1. trigonal Sb3GaAs4 (space group #156), 1 GPa: DFT-PBEsol volume per atom 27.8 Å^3/atom
2. trigonal Au4Cu2Pd3Sn3 (space group #156): MACE-MPA-0 (machine-learned potential) volume per atom 20.4 Å^3/atom
3. tetragonal In3PAs2 (space group #119): PW91 volume per atom 28.3 Å^3/atom
4. hexagonal ordered W0.25Mo0.75Se2 (space group #187), +1% [1-100] uniaxial strain: PET-MAD-S 1.6+D3(BJ) (machine-learned potential) volume per atom 20.9 Å^3/atom
5. hexagonal GeZrN2 (space group #187): DFT (LDA) volume per atom 12.2 Å^3/atom
6. cubic HgSn2 (space group #225): DFT-PBEsol volume per atom 28.1 Å^3/atom
7. monoclinic Ag3Cu3Sn2 (space group #6): DFT-PBE volume per atom 17.2 Å^3/atom
8. rhombohedral Li2PtOsO6 (space group #148), ε_biax = -2% in the (0001) plane: DFT-PBE volume per atom 10.0 Å^3/atom
9. tetragonal CuInSn2P4 (space group #82), +1.2% [001] uniaxial strain: DFT-PBE volume per atom 24.5 Å^3/atom
10. trigonal W2ZrS6 (space group #156), ε_biax = -1% in the (0001) plane: PBE+D3(BJ) volume per atom 18.1 Å^3/atom
11. trigonal ordered Ga0.5Al0.5N (space group #156): DFT-r2SCAN volume per atom 10.9 Å^3/atom
12. hexagonal MoAl5 (space group #182), +1% [0001] uniaxial strain: DFT-r2SCAN volume per atom 15.2 Å^3/atom; vs experimental value: unstrained MoAl5 (P6322): volume 15.43 Å³/atom (diffraction)
13. trigonal Ga2AlN3 (space group #156): PET-OMat-S (machine-learned potential) volume per atom 11.4 Å^3/atom
14. monoclinic Li2MnO3, 3 GPa: MACE-MPA-0+D3(BJ) (machine-learned potential) volume per atom 8.3 Å^3/atom; vs experimental value: Li2MnO3 (C2/m) at ambient pressure: volume 8.32 Å³/atom (diffraction)
15. GaAlP2 (space group Cm), +3% biaxial strain in the (010) plane: MACE-MPA-0 (machine-learned potential) volume per atom 21.8 Å^3/atom
16. InGaO3 (space group R3c): DFT-r2SCAN volume per atom 11.1 Å^3/atom; vs experimental value: InGaO3 (P63/mmc): volume 11.42 Å³/atom (diffraction)
17. Ge2Si3C3Sn2 (space group R3m): DFT (LDA) volume per atom 15.7 Å^3/atom
18. orthorhombic silicon carbide (SiC) (space group #51), 8 GPa: r2SCAN+D4 volume per atom 10.0 Å^3/atom; vs experimental value: SiC (R3m) at ambient pressure: volume 10.35 Å³/atom (diffraction)
19. trigonal ordered AlSe0.75S0.25 (space group #156): PBE+D3(BJ) volume per atom 23.7 Å^3/atom
20. rhombohedral ordered Mg0.4Zn0.6O (space group #160), -1% [0001] uniaxial strain: DFT-PBE volume per atom 12.2 Å^3/atom
21. NiAu2InSn (space group P3m1), at 3 GPa: DFT-PBE volume per atom 19.9 Å^3/atom
22. tetragonal tin disulfide (SnS2) (space group #122): PBE+D3 volume per atom 27.4 Å^3/atom
23. Al4PSbAs2 (space group I-4), +1.6% biaxial strain in the (110) plane: GFN1-xTB (tight binding) volume per atom 22.8 Å^3/atom
24. PbSn (space group F-43m): MS2 volume per atom 37.8 Å^3/atom